Formula  Symmetry  Theory  Result  lab value
Np2Rh2In  P4/mbm, no. 127  r²SCAN  max. atomic moment 3.42 Bohr magnetons; μ0M 0.00 T; spin polarization ratio at the Fermi energy (absolute value) 0.0 %; energy gain of the FM state over the most stable alternative spin configuration -9 meV per magnetic atom  -
SrAuSn2  Cmcm, no. 63  r²SCAN  calculated density 7.84 g/cm3; E_hull (compound itself excluded from the hull) 10 meV per atom; cohesive energy of the solid 3.54 eV per atom; total DOS at the Fermi energy 0.32 per eV per atom  -
RuB3  P-6m2, no. 187  r²SCAN  E_hull (compound itself excluded from the hull) 72 meV per atom; total DOS at the Fermi energy 0.56 per eV per atom  -
Mg3CrS4  I4/mcm  r2SCANh  magnetic moment 0.50 μB per atom  -
copper manganese arsenide  Pnma, no. 62  a test of r2SCAN's magnetic order (no splitting calculated)  HSE06 mean altermagnetic band splitting 0.000 eV  -
magnesium thioaluminate  I-4, no. 82  r²SCAN  atomic volume 22.2 Å^3/atom  MgAl2S4 (Pnma): volume = 19.10 Å³/atom (diffraction)
NaSbSe2  P2/c, no. 13  G0W0@r2SCAN (with r2SCAN's spin-orbit coupling added)  computed smallest direct gap from G0W0 with spin-orbit coupling 1.45 eV; smallest vertical gap minus band gap by single-shot GW including spin-orbit effects 0.04 eV  -
CrBrF2  I41/amd, no. 141  r2SCAN+U  atomic volume 19.5 Å^3/atom  -